Computed values

Calculations on SnZrO3 (space group R3m) (-0.5% biaxial strain in the (0001) plane) with DFT (PBEsol) yield a unit-cell edge length a of 5.855 angstrom, a length of lattice vector c of 7.276 angstrom, a theoretical density of 5.948 g/cm3, a ⟨d_NN⟩ of 2.061 angstrom, a minimum first-shell coordination distance d_min of O of 2.019 angstrom and a longest O bond length in the first coordination shell of 2.228 angstrom. With DFT (PBEsol), we obtain for RuNbO4 (space group Cmmm) ((001)-plane biaxial strain: -1%) a unit-cell edge length a of 6.432 angstrom, a unit-cell parameter b of 6.533 angstrom, a length of lattice vector c of 3.119 angstrom, a theoretical density of 6.537 g/cm3, a ⟨d_NN⟩ of 1.988 angstrom and a minimum first-shell coordination distance d_min of Nb of 1.984 angstrom. Calculations on HfZrN2 (space group C2/m) with DFT (r2SCAN) yield a unit-cell edge length a of 12.19 angstrom, a unit-cell parameter b of 3.161 angstrom, a length of lattice vector c of 5.477 angstrom, a theoretical density of 10.48 g/cm3, a ⟨d_NN⟩ of 2.263 angstrom and a cell angle beta (conventional cell) of 116.7 degrees. With DFT (PBEsol), we obtain for CaMg2Bi2 (space group P-3m1) a unit-cell edge length a of 4.731 angstrom, a length of lattice vector c of 7.597 angstrom, a theoretical density of 5.712 g/cm3 and a ⟨d_NN⟩ of 2.986 angstrom. When CaMg2Bi2 (P-3m1) is measured, a = 4.733, c = 7.678 Å (CaAl2Si2 type, trigonal, 300 K, neutron powder diffraction) and the density is 5.8 g/cm³ (Al2CaSi2 type, direct density measurement). Calculations on HfZr3O8 (space group P-4m2) with DFT (PBE) yield a unit-cell edge length a of 3.614 angstrom, a length of lattice vector c of 10.54 angstrom, a theoretical density of 7.002 g/cm3 and a ⟨d_NN⟩ of 2.076 angstrom. Calculations on Sn5Ge11 (space group P3m1) (3 GPa) with DFT (r2SCAN) yield a unit-cell edge length a of 4.147 angstrom, a length of lattice vector c of 27.24 angstrom, a theoretical density of 5.699 g/cm3, a ⟨d_NN⟩ of 2.490 angstrom, a minimum first-shell coordination distance d_min of Sn of 2.570 angstrom and a longest Sn bond length in the first coordination shell of 2.794 angstrom. Calculations on CoIr2RuSi4 (space group Pm) (6 GPa) with DFT (r2SCAN) yield a unit-cell edge length a of 5.552 angstrom, a unit-cell parameter b of 2.953 angstrom, a length of lattice vector c of 6.297 angstrom, a theoretical density of 10.56 g/cm3, a ⟨d_NN⟩ of 2.355 angstrom and a ⟨d_NN⟩ (Ir site, 10-fold coordination) of 2.628 angstrom. With DFT (PBE), we obtain for HfMoN2 (space group P-6) (+3% uniaxial deformation along [0001]) a unit-cell edge length a of 5.243 angstrom, a length of lattice vector c of 6.035 angstrom, a theoretical density of 10.49 g/cm3, a ⟨d_NN⟩ of 2.073 angstrom, a minimum first-shell coordination distance d_min of Mo of 1.996 angstrom and a longest Mo bond length in the first coordination shell of 2.209 angstrom. Calculations on BaSrMo2O6 (space group P4/mmm) ((110)-plane biaxial strain: -1%) with DFT (PBEsol) yield a unit-cell edge length a of 3.985 angstrom, a length of lattice vector c of 7.892 angstrom, a theoretical density of 6.796 g/cm3, a ⟨d_NN⟩ of 2.136 angstrom, a minimum first-shell coordination distance d_min of O of 1.945 angstrom and a longest O bond length in the first coordination shell of 2.001 angstrom. With DFT (PBEsol), we obtain for MgAgAs-type LuNiSb a unit-cell edge length a of 6.184 angstrom, a theoretical density of 9.983 g/cm3 and a ⟨d_NN⟩ of 2.678 angstrom. Experimentally, it has a = 6.219 Å (diffraction). With DFT (PBE), we obtain for HfZrTi2O8 (space group P2) a unit-cell edge length a of 5.518 angstrom, a unit-cell parameter b of 5.531 angstrom, a length of lattice vector c of 5.815 angstrom, a theoretical density of 5.229 g/cm3, a ⟨d_NN⟩ of 1.965 angstrom and a cell angle beta (conventional cell) of 118.0 degrees. With DFT (PBE), we obtain for RbCaNi4As4 (space group P4/mmm) a unit-cell edge length a of 4.031 angstrom and a length of lattice vector c of 11.85 angstrom. With PBE+D3(BJ), we obtain for AlB4N5 (space group Fmm2) a unit-cell edge length a of 2.670 angstrom, a unit-cell parameter b of 32.53 angstrom, a length of lattice vector c of 4.622 angstrom, a theoretical density of 2.321 g/cm3 and a ⟨d_NN⟩ of 1.541 angstrom. Calculations on Ti2WMoSi4 (space group Pmm2) ((001)-plane biaxial strain: +3%) with DFT (PBEsol) yield a unit-cell edge length a of 3.141 angstrom, a unit-cell parameter b of 8.246 angstrom, a length of lattice vector c of 4.555 angstrom, a theoretical density of 6.866 g/cm3, a ⟨d_NN⟩ of 2.644 angstrom and a minimum first-shell coordination distance d_min of W of 2.630 angstrom. With DFT (PBE), we obtain for Y2Al3BN6 (space group Cm) (at 1.5 GPa) a unit-cell edge length a of 12.21 angstrom, a unit-cell parameter b of 3.159 angstrom, a length of lattice vector c of 7.649 angstrom, a theoretical density of 3.986 g/cm3, a ⟨d_NN⟩ of 1.836 angstrom and a minimum first-shell coordination distance d_min of Al of 1.847 angstrom. Calculations on KCo2SbAs (space group I4mm) (-1.5% uniaxial deformation along [001]) with DFT (PBEsol) yield a unit-cell edge length a of 3.803 angstrom, a length of lattice vector c of 14.06 angstrom, a theoretical density of 5.774 g/cm3, a ⟨d_NN⟩ of 2.521 angstrom, a minimum first-shell coordination distance d_min of Sb of 2.468 angstrom and a longest Sb bond length in the first coordination shell of 2.468 angstrom.